Calculated properties

trirutile-type Bi2MgO6, Fe substituting for Bi, 1 in 8 by vdW-DF2 -> computed energy of the lowest unoccupied state relative to the highest occupied state 0.000 eV
S3Zr (#11), Fe substituting for S (site 1 of 3), 4.17% Fe by rVV10 -> computed maximum gap around the Fermi energy 0.637 eV, computed energy of the lowest unoccupied state relative to the highest occupied state 0.637 eV; vs experiment: undoped S3Zr (P21/m): band gap = 1.91 eV
BiGaNi5 (#123), Sn substituting for Bi, 1 in 4 by r2SCAN -> unit-cell parameter a 3.585 angstrom, lattice constant c 7.250 angstrom, mean dopant–neighbour distance over the 8 closest atoms 2.608 angstrom, lattice volume change on a per-atom basis -0.912 %
LaPSY (#160), neutral S vacancy, 52-atom cell by r2SCAN -> DOS within ~0.4 eV of E_F 0.347 states/eV per atom
shandite-type Co3Se2Sn2, neutral Co antisite on the Se site, 28-atom cell, from the pure elements by PBEsol -> formation energy E_f 2.73 eV
Al2CoHf2Ir2Ni (#115), Ga substituting for Al, 12.5% Ga by r2SCAN (remark: doubtful) -> DOS within ~0.4 eV of E_F 0.334 states/eV per atom, spin polarization near the Fermi level 36.36 %, total spin moment per cell 4.379 Bohr magnetons, largest local spin magnetic moment μ_spin 1.397 Bohr magnetons
MoCu5 (R32) by HSE06 -> net magnetic moment μ 0.41 Bohr magnetons per atom
CuPt2, (001) thin film, about 11 Å thick, with Al for the outermost Pt by LDA -> DOS within ~0.2 eV of E_F 0.589 states/eV per atom
Co2GeMg2 (#12) by AM05 -> DOS within ~0.4 eV of E_F 0.647 states/eV per atom, largest local spin magnetic moment μ_spin 0.001 Bohr magnetons
Gd4O9Sr3 (#146), neutral interstitial Sr, 32-atom cell by r2SCAN -> total spin moment per cell 58 Bohr magnetons, largest local spin magnetic moment μ_spin 6.977 Bohr magnetons
SeSi2 (#63), atomically thin sheet, 1 layer by HSEsol -> computed band gap 0.66 eV
Ca2FeGe3Ir4 (#115), neutral interstitial Ge, 30-atom cell by optPBE-vdW (remark: not the ground state) -> DOS within ~0.4 eV of E_F 0.517 states/eV per atom, spin polarization near the Fermi level -15.93 %, total spin moment per cell 6.874 Bohr magnetons, largest local spin magnetic moment μ_spin 2.635 Bohr magnetons
Al3PAsSb (C2221), neutral Sb-on-P antisite, 24-atom cell, from the pure elements by PBEsol (remark: doubtful: it relaxed to a cell whose proportions differ from the given one's by over 8%) -> formation energy E_f 1.22 eV
Fe6Ni5Pd(010) slab (#65), 10.6 Å film by HSE12s (remark: doubtful: the cells may be in different spin or electronic states, so their differences needn't come from the stated change) -> DOS within ~0.2 eV of E_F 0.225 states/eV per atom, spin polarization near the Fermi level 9.10 %, largest local spin magnetic moment μ_spin 3.436 Bohr magnetons
AlCuY (#189), neutral Cu vacancy (next to 3 Al and 6 Y), 27-atom cell by r2SCAN -> DOS within ~0.4 eV of E_F 0.549 states/eV per atom
Mg4ZnSSe4 (P1) by AK13 -> harmonic mean of the directional hole effective masses 0.833 m_e
PtSe4Te, neutral Se vacancy (next to 1 Pt and 2 Te) in a sheet, 36-atom cell by HSEsol -> electron affinity χ 4.55 eV
MoNbO4 (#119) by PBEsol -> enthalpy of formation -2.25 eV atom⁻¹
HLaO (#216), N substituting for O, 1 in 8 by r2SCAN -> total spin moment per cell 1 Bohr magnetons, largest local spin magnetic moment μ_spin 0.704 Bohr magnetons
As2Cd2CsRb (#99) by MACE-MPA-0 (machine-learned potential) -> Voigt–Reuss–Hill shear modulus 10.26 GPa, E_Hill 25.67 GPa, single-crystal elastic constant C11 46.59 GPa, single-crystal elastic constant C12 13.16 GPa, single-crystal elastic constant C13 10.04 GPa, single-crystal elastic constant C33 16.29 GPa
delafossite AgAlO2 (#166), Zn substituting for Al, 1 in 7 by SevenNet-0 (machine-learned potential) -> energy of substitution 4.91 eV
AlGaMg6Pd2 (#25) by r2SCAN -> cell volume per atom 19.0 Å3/atom
chalcopyrite CuGaSe2(110) slab, 4.0 Å film by HSEsol -> IP 6.28 eV
Cd3Ga2N2O4Zn (#1) by HSE06 -> mean bond length at the Cd site for 4-fold coordination 2.230 angstrom